Q: What does PBEsol give for CsCl-type RhMg [#221]?
A: The volume is 15 Å³ per atom.
In experiments on it, the volume is 14.88 Å³/atom (diffraction).

Task: estimate the PBE result for Sn replacing In in InPt$_{5}$As [#123] (site fraction 1/4).
Answer: substitution energy 0.3 eV

Q: What does rev-vdW-DF2 give for Mo4S2Se3Te3 [P3m1]?
A: The calculated gap between filled and empty levels is 0.000 eV.

Q: What does PBE give for the (001) surface plane of W$_{3}$Ge$_{2}$Si$_{4}$ [#12] (13.5 Å thick) (remark: doubtful: it includes the strain energy of another functional's geometry)?
A: The surface energy is 2.6 J/m².

Q: What does PBEsol give for the (11-20) surface plane of ferroelectric lithium metatantalate (5.1 Å thick)?
A: The ionization potential is 6.4 eV.

Q: What does PET-OMat-S (machine-learned potential) give for CrZr$_{4}$N$_{5}$ [#71]?
A: The shear modulus (Hill average) is 125.7 GPa, the Young's modulus (Hill average) is 319.5 GPa, the Poisson's ratio (Hill average) is 0.271, the longitudinal speed of sound in a polycrystal is 7.568 km/s, the transverse speed of sound in a polycrystal is 4.244 km/s and the elastic Debye temperature is 621.5 K.

Task: estimate the PBE result for a neutral missing Zr atom in monoclinic zirconium oxide [#14] (24 atoms per supercell) (remark: doubtful: the moment doesn't fit the electron count, so bands are partly filled on this k-mesh).
Answer: net spin moment of the cell 2.335 μB and largest spin moment on one atom 0.715 μB

Task: estimate the r2SCAN+D3(BJ) result for ordered GaTe$_{0.5}$Se$_{0.5}$ [#186].
Answer: hole mass (harmonic mean over directions) 0.206 m_e

Q: What does PBEsol give for Se replacing As in marcasite-type ruthenium diarsenide [#58] (site fraction 1/16)?
A: The lattice constant a is 5.432 Å, the lattice constant b is 6.160 Å, the lattice constant c is 2.983 Å, the mean distance from the doped site to its 4 nearest neighbours is 2.479 Å and the change in volume per atom is 0.376 %.

Task: estimate the PBE result for calcite-type InBO3 [R-3c].
Answer: lattice constant a 4.896 Å, lattice constant c 15.74 Å, density 5.294 g/cm³, mean distance to the nearest neighbour 1.550 Å and mean distance from B to its 3 nearest neighbours 1.387 Å
When it is measured, a = 4.78, c = 15.49 Å (G0_1 (calcite type)).

Q: What does PBE+D3(BJ) give for Si replacing P (3-fold site) in GaB$_{3}$N$_{2}$P$_{2}$ [#8] (site fraction 1/8)?
A: The calculated gap between filled and empty levels is 0.000 eV.

Q: What does PBE give for SnSi$_{11}$ [#8]?
A: The calculated widest gap near the Fermi level is 0.306 eV and the calculated gap between filled and empty levels is 0.306 eV.

Task: estimate the PET-OMat-S (machine-learned potential) result for Nb$_{5}$CN$_{4}$ [#87].
Answer: formation energy -0.9 eV per atom

Task: estimate the PBE result for a neutral missing Mo atom (site 2 of 4) in ordered MoS$_{1.75}$Se$_{0.25}$ [#6] (24-atom supercell, referenced to the pure elements) (remark: doubtful: it includes the strain energy of another functional's geometry).
Answer: formation energy 5.7 eV

Task: estimate the PBEsol result for the (001) surface plane of Mo$_{2}$TiSi$_{6}$ [#21] (12.9 Å thick).
Answer: mean distance to the nearest neighbour 2.503 Å, distance between the film's outermost nuclei 10.92 Å and shortest distance between two atoms 2.434 Å

Q: What does PET-MAD-S 1.6 (machine-learned potential) give for the (110) surface plane of B3 aluminium antimonide (13.2 Å thick)?
A: The surface energy is 0.7 J/m².

Q: What does PET-MAD-S 1.6 (machine-learned potential) give for a neutral missing Ti atom in TaTiSi$_{4}$ [#38] (30-atom supercell, referenced to the pure elements)?
A: The formation energy is 2.9 eV.

Task: estimate the r2SCAN result for the (100) surface of TaNbN2 [Imm2] (7.3 Å film).
Answer: density of states within about 0.2 eV of the Fermi level 0.446 states/eV per atom

Q: What does r2SCAN give for Cd$_{4}$ZnMgO$_{6}$ [#156]?
A: The mean electron effective mass is 0.13 electron masses.

Task: estimate the PBEsol result for the (11-20) surface plane of Ti$_{2}$CN [#166] (6.0 Å thick).
Answer: mean distance to the nearest neighbour 2.000 Å, distance between the film's outermost nuclei 4.552 Å and shortest distance between two atoms 1.968 Å

Task: estimate the HSE06 result for the (100) surface plane of ordered Hf$_{0.5}$Ti$_{0.5}$O$_{2}$ [#4] (14.8 Å thick).
Answer: calculated smallest direct gap 3.817 eV

Q: What does PBE0@PBE give for CaSrSTe [#160]?
A: The calculated smallest direct gap is 3.930 eV.

Task: estimate the PBEsol+D3(BJ) result for the (110) surface plane of orthorhombic tridymite (silicon dioxide) [#20] (4.4 Å thick).
Answer: electron affinity 2.9 eV
Experiment gives SiO2 (phase not stated) an electron affinity of 0.9 eV.

Task: estimate the PBE result for MnNa$_{3}$CAsO$_{7}$ [#11] (remark: doubtful).
Answer: hole mass (harmonic mean over directions) 1.949 m_e